Computed values

Formula, Symmetry, Case, Functional, Remark, Result, observed
r-BN, R3m, 3 GPa, B3LYP, -, theoretical smallest direct gap 6.503 eV, "BN (hexagonal (layered), P63/mmc): smallest direct gap = 6.42 eV (film, 300 K, photocurrent excitation spectroscopy)"
K2Li2HfS4, C2/m, +1.12% [010]/[001] shear strain, HSE, -, theoretical smallest direct gap 2.456 eV; energy relative to the unstrained cell 0.120 meV/atom; shear stress 0.160 GPa, -
Zn7HgSe7Te, P3m1, -, revPBE0, -, theoretical smallest direct gap 1.869 eV, -
Al2NAs, Pmma, -, HSE06+D3, -, theoretical smallest direct gap 0.714 eV, -
Ca4GeTe2S3, C2, uniaxial strain ε = -1.6% along [100], GGA-PBEsol, -, theoretical smallest direct gap 1.689 eV, -
AgCuHgSnTe4, I-4, -, HSE, -, theoretical smallest direct gap 0.258 eV, -
Zr27O49, P3m1, biaxially strained by +0.8% in the (11-20) plane, r²SCAN, doubtful: the gap is so narrow that the bands may be crossed or inverted, theoretical smallest direct gap 0.431 eV, -
BaH4O2Br2, C2/m, using the SrH4O2Br2 cell parameters, HSE, -, theoretical smallest direct gap 6.295 eV, -